First-principles data

According to r²SCAN, the Cu3PdZr4(2 2 -1) surface (space group Cm) has a surface energy of 1.67 J/m2.
At the r2SCAN+rVV10 level, the Pb2NaSe3(1 0 5) surface (space group Immm) shows a surface energy of 0.40 J/m2.
According to r2SCAN+U, a (1 2 1)-oriented surface of vanadium monoxide (VO) (space group Pmmn) has a surface energy of 1.98 J/m2.
At the the study of a defect in DD-RSH-CAM (with r2SCAN+rVV10's lattice and size correction) level, an In dopant on a Mg site (In_Mg) in CdMg3Te4 (space group P-4m2) shows a defect's donor level by DD-RSH-CAM, below the conduction-band bottom of 0.80 eV, a defect's acceptor level by DD-RSH-CAM, above the valence-band top of 2.57 eV and a defect's deepest level by DD-RSH-CAM, from the nearer band edge of 0.80 eV.
At the r²SCAN level, Dy2Cu3Ga (space group Cm) shows a formation energy of -0.41 eV/atom.
At the r²SCAN level, the Al3Ti2Zr3(11-22) surface (space group P6_3/mcm) shows a surface energy of 1.87 J/m2.
According to r²SCAN, the IrCo4(1 2 1) surface (space group I4/m) (remark: on (121), O next to Co, H to Co and Ir) has a barrier to splitting adsorbed H2O in r2SCAN of 0.73 eV, a barrier to splitting gaseous H2O in r2SCAN of 0.28 eV and a transition-state energy for splitting H2O in r2SCAN of 0.28 eV.
At the r2SCAN, against HSE06's band edges level, interstitial Cl in CdZnSi2P4 (space group I-4) shows a defect's donor level, below the conduction-band bottom of 0.62 eV and a defect's deepest level, from the nearer band edge of 0.62 eV.
At the r2SCAN+rVV10 level, CrGe8As7Te20 (space group Cm) (remark: the magnetic order is undecided) shows a net magnetic moment of 0.08 μB/atom.
According to r²SCAN, Eu5Zr3S12 (space group P-62m) has a formation energy of -2.13 eV/atom.
At the vdW-DF-cx level, 2H-WSe2 (space group P63/mmc) shows a step in the vacuum level across a free layer of 0.00 eV.
According to r2SCAN+rVV10, Ta3Ga2N (space group P4132) has a volume of 14.1 Å³/atom.
According to r²SCAN, the (0001) surface of NbGe2 (space group P6222) has a work function of 4.30 eV.
According to HSE, erbium titanate (Er2Ti2O7) (space group Fd-3m) (remark: 4f levels left out) has a theoretical band gap of 4.48 eV.
At the r2SCAN+U level, the Cu3SiO4(1 1 1) surface (space group I-42m) (remark: perhaps lowered by a distortion) shows a surface energy of 0.68 J/m2.
At the HSE level, Ta3O8 (space group Pmc2_1) shows a density of 7.55 g/cm³ and an energy above competing phases of 117 meV/atom.
According to r2SCAN+U, BaNi2As2O8 (space group R-3) has a volume of 12.9 Å³/atom. As measured, it has a volume of 12.82 Å³/atom (diffraction).
According to r²SCAN, the 1:2 ordered perovskite barium magnesium tantalate(10-12) surface (remark: may be polar) has a surface energy of 1.59 J/m2.
At the r2SCAN, against HSE06's band edges level, a N dopant on an O site (N_O) in Zn4MgO5 (space group P3m1) shows a defect's donor level, below the conduction-band bottom of 1.91 eV, a defect's deepest level, from the nearer band edge of 1.11 eV and a dopant acceptor level above the valence-band top of 1.62 eV.
According to r2SCAN+U+rVV10, a (0 1 0)-oriented surface of nickel metavanadate (NiV2O6) (space group P-1) has a surface energy of 0.77 J/m2.
According to rev-vdW-DF2, Sn2Rb2O3 (space group R-3m) has a net magnetic moment of 0.00 μB/atom.
According to r2SCAN+rVV10, Hf2B3 (space group R-3m) has a net magnetic moment of 0.00 μB/atom.
According to r2SCAN+rVV10, the Zn2Rh3Ti(0 0 1) surface (space group Cmmm) has a surface energy of 2.36 J/m2.
At the r²SCAN level, a neutral Pt vacancy (V_Pt) in PtNi8Ca3 (space group R-3m) (in the platinum-rich limit) shows a formation energy of 2.87 eV.